| Formula | Space group | System | Method | Remark | Result | lab value |
|---|---|---|---|---|---|---|
| AuIr₂Ti₂ | P4/mbm | neutral Irᵢ defect, 30-atom cell, chemical potentials of the pure elements | r²SCAN | doubtful | formation energy 2.72 eV | - |
| chalcopyrite copper gallium diselenide | I4̄2d | Hf_{Cu} defect, site fraction 1/8 | PET-OMat-S (machine-learned potential) | - | energy of substitution 1.06 eV | - |
| Pd₄Hf₃Mg | P4/mmm | neutral Vac_{Hf} defect (site 1 of 3), 32-atom cell, chemical potentials of the pure elements | MACE-MPA-0 (machine-learned potential) | - | formation energy 1.78 eV | - |
| Co₂RhHf₃ | P4/mmm | - | r²SCAN | - | total magnetic moment per atom 0.41 Bohr magnetons per atom | - |
| In₂Hf | Cmmm | - | r²SCAN | - | density of states N(E) averaged over approximately EF ± 0.2 eV 0.340 states/eV per atom | - |
| strontium stannate | Imma | Rh_{Sn} defect, 25% Rh substitution | HSEsol | doubtful | theoretical largest energy gap near the Fermi level 1.300 eV | undoped SrSnO3 (Pnma): optical gap = 4.1 eV (roughly, an indirect gap, at an unstated temperature) |
| Ni₃IrGe₂ | Pmc2₁ | - | r²SCAN | - | a-axis lattice constant 3.781 Å; lattice constant b 7.212 Å; c-axis lattice parameter 5.451 Å | - |
| Co₄MoNb | R3̄m | neutral Vac_{Mo} defect, periodic cell with 36 atoms | HSE | - | density of states N(E) averaged over approximately EF ± 0.4 eV 0.493 states/eV per atom; spin polarisation near the Fermi level 2.56 %; total magnetization of the cell 49.03 Bohr magnetons; max. atomic spin moment ms 2.142 Bohr magnetons | - |
| Pd₈Cr | I4/mmm | - | SOGGA | not the ground state | total magnetic moment per atom 0.25 Bohr magnetons per atom | - |
| Ti₃Pb₂BaO₉ | Pm | neutral Ba_{Pb} defect (site 1 of 2), periodic cell with 30 atoms | LC-ωPBE | - | theoretical largest energy gap near the Fermi level 8.428 eV; theoretical E_LUMO − E_HOMO 8.428 eV | - |
| L12 Ru₃Nb | - | - | AM05 | - | density of states N(E) averaged over approximately EF ± 0.4 eV 1.124 states/eV per atom | - |
| TiZr₃O₈ | I4̄2m | neutral Ti_{Zr} defect (8-fold site), periodic cell with 24 atoms | PBE0 | - | theoretical largest energy gap near the Fermi level 4.734 eV; theoretical E_LUMO − E_HOMO 4.734 eV | - |
| BaSiTe₃ | P1̄ | (010) surface plane, slab thickness = 7.7 Å | GGA-PBEsol | - | IP 5.06 eV | - |
| Al₃WHf₂ | R3̄m | - | DFT-LDA | - | density of states N(E) averaged over approximately EF ± 0.4 eV 0.647 states/eV per atom | - |
| FeRh2Al8 | Immm | (001) surface, 16.0 Å film | r2SCAN+rVV10 | not the ground state | total magnetic moment per atom 0.10 Bohr magnetons per atom | - |
| AlCu₂Nb | P4/mmm | - | BEEF-vdW | - | theoretical band gap Eg 0.00 eV | - |